Task: estimate the r2SCAN meta-GGA result for LiSb3O4Br2 in Amm2.
Answer: direction-averaged hole mass m_h (harmonic mean) 0.893 m₀, arithmetic mean of the Voigt and Reuss shear moduli 28.37 GPa, E_Hill 72.22 GPa, Poisson's ratio (Voigt–Reuss–Hill average) 0.273 and longitudinal wave speed c_L in a polycrystal 4.022 km/s

Task: estimate the HSE06 hybrid DFT result for cubic perovskite RbPbCl3 in Pm-3m.
Answer: mean atomic volume 37 Å³ per atom

Task: estimate the HSE06 hybrid DFT result for Mg2MoO5 in Cmcm (at 15 GPa).
Answer: computed lowest direct bandgap 3.476 eV and median energy of optical transitions 6.869 eV

Task: estimate the DFT (PBEsol) result for NaGaGeSe4 in I-4.
Answer: elastic constant C13 17.05 GPa, elastic constant C33 22.50 GPa, elastic constant C44 14.60 GPa, Poisson's ratio (Voigt–Reuss–Hill average) 0.295, longitudinal wave speed c_L in a polycrystal 2.830 km/s and isotropic aggregate V_S 1.527 km/s

Q: What does DFT-LDA give for Fe7Pt2Co5 in P4/mmm?
A: The net magnetic moment μ is 2.0 μB per atom.

Task: estimate the r2SCAN meta-GGA result for SbIr7 in Fm-3m.
Answer: elastic constant C33 511.6 GPa, elastic constant C44 209.3 GPa, highest Γ-point phonon frequency of the simulation cell 202.5 1/cm, Poisson's ratio (Voigt–Reuss–Hill average) 0.271, longitudinal wave speed c_L in a polycrystal 5.241 km/s and isotropic aggregate V_S 2.937 km/s

Task: estimate the PET-OMat-S (machine-learned potential) result for In4Al3NAs6 in R3m.
Answer: B_0 60 GPa

Q: What does HSE12s give for LiBi2NbO6 in R3 (R3 order with 40% unlike pairs) (remark: doubtful: a label or description may not fit the structure that was computed)?
A: The median energy of optical transitions is 6.910 eV.

Task: estimate the r2SCAN-L result for MgLuCu2 in Fm-3m.
Answer: DOS within ~0.2 eV of E_F 0.661 states/eV per atom and Fermi-surface average of v_F 5.468 10⁵ m/s

Measurements on BaSnO3 (Pm-3m) at ambient pressure find a volume of 13.87 Å³/atom (diffraction).
Q: What does BLYP+D3 give for BaSnO3 in R-3 (at 20 GPa)?
A: The mean atomic volume is 14 Å³ per atom.

Experimentally, CrSBr (Pmmn) has an ordered moment of 3.09 μB (for Cr, at 1.8 K, by neutron diffraction, on a powder).
Task: estimate the DFT-LDA result for CrSBr in Pmmn (on the lattice of CrSCl).
Answer: max. atomic spin moment m_s 2.635 μ_B

Q: What does DD-PBE0 give for monoclinic AlNbO4 in C2/m (+0.75% uniaxial strain along [010])?
A: The computed lowest direct bandgap is 6.286 eV.

Q: What does SevenNet-0+D3(BJ) (machine-learned potential) give for LuScCu2O2Se2 in P4mm?
A: The B_0 is 113 GPa.

Q: What does GW (G0W0 from HSE06) give for TiGeO4 in C2/m?
A: The computed band gap E_g is 5.1 eV.

Q: What does r2SCAN meta-GGA give for Ta5WRu6 in Immm?
A: The formation energy is -0.4 eV per atom.

Q: What does WC give for Ca4AsS2Cl in I4/mmm?
A: The formation energy is -2.1 eV per atom.

Task: estimate the r2SCAN meta-GGA result for NbV3O10 in P1 (at 3 GPa).
Answer: largest V–ligand distance in the first coordination shell 2.056 angstrom and volume change -3.377 %

Q: What does PET-OMat-S (machine-learned potential) give for TiGaBr6 in R-3?
A: The mean atomic volume is 28 Å³ per atom.

Task: estimate the SevenNet-0 (machine-learned potential) result for Rh2Ni12CuAg in Cmmm.
Answer: formation energy 0.1 eV per atom

Q: What does SevenNet-0+D3(BJ) (machine-learned potential) give for Zr2SnSiO8 in Imm2 (remark: without LO-TO splitting)?
A: The highest phonon wavenumber at q = 0 (without LO–TO splitting) is 811 1/cm.

Q: What does mBEEF give for AgCoCu2Al6 in P3m1?
A: The DOS within ~0.2 eV of E_F is 0.195 states/eV per atom.

Task: estimate the r2SCAN meta-GGA result for VCu5 in Cmmm.
Answer: DOS within ~0.2 eV of E_F 0.516 states/eV per atom, DOS spin polarization near E_F 16.75 % and max. atomic spin moment m_s 2.085 μ_B

Task: estimate the HSE06 hybrid DFT result for V4O5 in I4/m.
Answer: net magnetic moment μ 1.1 μB per atom

Task: estimate the HSE06 hybrid DFT result for AuRhGeS4 in Imma.
Answer: strong optical absorption onset E_onset at 10 μm⁻¹ 1.855 eV, optical reflectance for 589 nm light 40.50 %, n at 589 nm 4.260, imaginary refractive index (589 nm) 0.985, n at 193 nm 2.060 and imaginary refractive index (193 nm) 1.666